Within DFT (PBEsol), intermetallic Ag5CdSn2 (space group #25) (under uniaxial strain of +1% in the [100] direction) is found to have a near-Fermi-level density of states (DOS, window half-width ≈ 0.2 eV) of 0.257 states/eV per atom, a strain energy E_s of 0.401 meV/atom and a longitudinal stress in uniaxial tension (+) or compression (−) of 0.549 GPa.

intermetallic AgIn (space group #123) was studied in r²SCAN+D3(BJ), where its near-Fermi-level density of states (DOS, window half-width ≈ 0.2 eV) equals 0.313 states/eV per atom and its mean magnitude of the group velocity on the Fermi surface equals 12.35 10⁵ m/s.

ordered Ta0.5Nb0.5P (space group #25) ([001]–[010] shear strain: +5.4%) was studied in DFT (PBE), where its near-Fermi-level density of states (DOS, window half-width ≈ 0.2 eV) equals 0.191 states/eV per atom.

Within DFT (PBEsol), PbRuO3Se (space group #38) (keeping the PbRuO3S lattice) is found to have a near-Fermi-level density of states (DOS, window half-width ≈ 0.2 eV) of 0.727 states/eV per atom, a spin polarisation near the Fermi level of -6.11 % and a maximum site-projected spin moment of 0.668 μ_B.

Within DFT (LDA), intermetallic Pd3Au (space group #139) is found to have a near-Fermi-level density of states (DOS, window half-width ≈ 0.2 eV) of 1.434 states/eV per atom.

HfVO4 (hafnium vanadium oxide) (space group #65) (+2.25% strain along [001], no Poisson relaxation) was studied in DFT (PBEsol), where its near-Fermi-level density of states (DOS, window half-width ≈ 0.2 eV) equals 0.546 states/eV per atom, its spin polarisation near the Fermi level equals 99.99 %, its maximum site-projected spin moment equals 1.026 μ_B, its strain energy E_s equals 7.024 meV/atom and its longitudinal stress in uniaxial tension (+) or compression (−) equals 9.556 GPa.

intermetallic Ti2Ga (space group #194) (under uniaxial strain of +1% in the [11-20] direction) was studied in TPSS, where its near-Fermi-level density of states (DOS, window half-width ≈ 0.2 eV) equals 1.187 states/eV per atom.

Within DFT (PBEsol), BiNiO3 (bismuth nickel oxide) (space group #161) (ε_biax = -0.8% in the (0001) plane) is found to have a near-Fermi-level density of states (DOS, window half-width ≈ 0.2 eV) of 0.477 states/eV per atom, a strain energy E_s of 1.478 meV/atom and an average in-plane stress (tensile positive) of -2.447 GPa.

Within RPBE, intermetallic YAl2 (space group #227) (keeping the CaAl2 lattice) is found to have a near-Fermi-level density of states (DOS, window half-width ≈ 0.2 eV) of 0.590 states/eV per atom.

Within DFT (r2SCAN), NaTl-type LiIn is found to have a near-Fermi-level density of states (DOS, window half-width ≈ 0.2 eV) of 0.174 states/eV per atom and a mean magnitude of the group velocity on the Fermi surface of 5.464 10⁵ m/s.

intermetallic MoAg (space group #65) (ε_biax = -1% in the (100) plane) was studied in DFT (r2SCAN), where its near-Fermi-level density of states (DOS, window half-width ≈ 0.2 eV) equals 0.696 states/eV per atom, its mean magnitude of the group velocity on the Fermi surface equals 5.693 10⁵ m/s, its strain energy E_s equals 0.451 meV/atom and its average in-plane stress (tensile positive) equals -0.286 GPa.

Within DFT (LDA), BaCdVO4 (barium cadmium vanadium oxide) (space group #107) is found to have a near-Fermi-level density of states (DOS, window half-width ≈ 0.2 eV) of 0.435 states/eV per atom, a spin polarisation near the Fermi level of 66.60 % and a maximum site-projected spin moment of 0.639 μ_B.

intermetallic AgZn3 (space group #187) (ε_biax = +1.2% in the (0001) plane) was studied in PBE+D4 (remark: doubtful), where its near-Fermi-level density of states (DOS, window half-width ≈ 0.2 eV) equals 0.214 states/eV per atom, its mean magnitude of the group velocity on the Fermi surface equals 11.98 10⁵ m/s and its strain energy E_s equals 2.160 meV/atom.

Within DFT (PBE), HfZr2V2N5 (space group R-3m) (+3% biaxial strain in the (11-20) plane) is found to have a near-Fermi-level density of states (DOS, window half-width ≈ 0.2 eV) of 0.525 states/eV per atom.

Within DFT (PBE), CuTiO2 (copper titanium oxide) (space group #166) (ε_biax = +4.5% in the (0001) plane) is found to have a near-Fermi-level density of states (DOS, window half-width ≈ 0.2 eV) of 0.817 states/eV per atom and a mean magnitude of the group velocity on the Fermi surface of 2.010 10⁵ m/s.

Within r²SCAN+rVV10, intermetallic NbMoPt6 (space group #187) (under uniaxial strain of +1% in the [0001] direction) is found to have a near-Fermi-level density of states (DOS, window half-width ≈ 0.2 eV) of 0.521 states/eV per atom.

Within revPBE, YLaN2 (yttrium lanthanum nitride) (space group #123) (keeping the YLuN2 lattice) is found to have a near-Fermi-level density of states (DOS, window half-width ≈ 0.2 eV) of 0.244 states/eV per atom and a mean magnitude of the group velocity on the Fermi surface of 4.128 10⁵ m/s.

face-centered cubic Pd (at 10 GPa) was studied in DFT (PBE), where its near-Fermi-level density of states (DOS, window half-width ≈ 0.2 eV) equals 2.118 states/eV per atom, its mean magnitude of the group velocity on the Fermi surface equals 2.935 10⁵ m/s, its direction-averaged ω_p equals 7.422 eV and its ρ_0λ averaged over transport directions equals 4.150 10⁻¹⁶ Ω m². When Pd (Fm-3m) at ambient pressure is measured, the plasma energy is 5.46 eV (Drude fit by eye to infrared optical constants).

HfNb3N4 (hafnium niobium nitride) (space group #221) was studied in DFT (PBEsol), where its near-Fermi-level density of states (DOS, window half-width ≈ 0.2 eV) equals 0.454 states/eV per atom.

Within DFT (r2SCAN), HfCoNiSi2 (space group I-4m2) (+1.5% biaxial strain in the (100) plane) is found to have a near-Fermi-level density of states (DOS, window half-width ≈ 0.2 eV) of 0.410 states/eV per atom, a spin polarisation near the Fermi level of 3.64 % and a maximum site-projected spin moment of 0.850 μ_B.

Within PBE+D3(BJ), Pt3SSe3Te2 (space group #156) (ε_biax = +1% in the (0001) plane) (remark: doubtful) is found to have a near-Fermi-level density of states (DOS, window half-width ≈ 0.2 eV) of 0.302 states/eV per atom.

tetragonal SrSi2 (ε_biax = -0.75% in the (001) plane) was studied in LDA (VWN), where its near-Fermi-level density of states (DOS, window half-width ≈ 0.2 eV) equals 0.274 states/eV per atom.

Cr2ZrTiN4 (chromium zirconium titanium nitride) (space group #25) (under uniaxial strain of +1.5% in the [010] direction) was studied in rSCAN (remark: doubtful), where its near-Fermi-level density of states (DOS, window half-width ≈ 0.2 eV) equals 0.264 states/eV per atom, its spin polarisation near the Fermi level equals -44.18 % and its maximum site-projected spin moment equals 2.633 μ_B.

Within PW91, HfPtSi4 (hafnium platinum silicide) (space group #38) (at 4 GPa) is found to have a near-Fermi-level density of states (DOS, window half-width ≈ 0.2 eV) of 0.461 states/eV per atom.

B2 RuAl (space group #221) (biaxially strained by +3% in the (001) plane, cell otherwise fixed) was studied in DFT (PBEsol), where its near-Fermi-level density of states (DOS, window half-width ≈ 0.2 eV) equals 0.834 states/eV per atom, its mean magnitude of the group velocity on the Fermi surface equals 5.318 10⁵ m/s, its strain energy E_s equals 33.73 meV/atom and its average in-plane stress (tensile positive) equals 12.89 GPa.

Within AM05, intermetallic V4Zn5 (space group #139) is found to have a near-Fermi-level density of states (DOS, window half-width ≈ 0.2 eV) of 0.693 states/eV per atom.

Hf4Sn2CN (space group P-3m1) was studied in SCAN, where its near-Fermi-level density of states (DOS, window half-width ≈ 0.2 eV) equals 0.327 states/eV per atom.

ordered In2S1.5Te1.5 (space group #12) (at 3 GPa) was studied in PBE+D3(BJ), where its near-Fermi-level density of states (DOS, window half-width ≈ 0.2 eV) equals 0.202 states/eV per atom.

Within WC, NbP (niobium phosphide) (space group #194) is found to have a near-Fermi-level density of states (DOS, window half-width ≈ 0.2 eV) of 0.503 states/eV per atom, a mean magnitude of the group velocity on the Fermi surface of 4.306 10⁵ m/s and an E − E(I41md) of 505.3 meV/atom.

Within PBE+D3(BJ), TaWS2Se2 (space group P3m1) (+3% biaxial strain in the (0001) plane) is found to have a near-Fermi-level density of states (DOS, window half-width ≈ 0.2 eV) of 0.434 states/eV per atom, a strain energy E_s of 25.02 meV/atom and an average in-plane stress (tensile positive) of 6.696 GPa.

MgSnH3 (magnesium tin hydride) (space group #63) (keeping the MgTiH3 lattice) was studied in DFT (LDA), where its near-Fermi-level density of states (DOS, window half-width ≈ 0.2 eV) equals 0.221 states/eV per atom.

Within DFT (LDA), CdSnSbBi (space group #25) (ε_biax = -1% in the (100) plane) is found to have a near-Fermi-level density of states (DOS, window half-width ≈ 0.2 eV) of 0.464 states/eV per atom and a mean magnitude of the group velocity on the Fermi surface of 6.915 10⁵ m/s.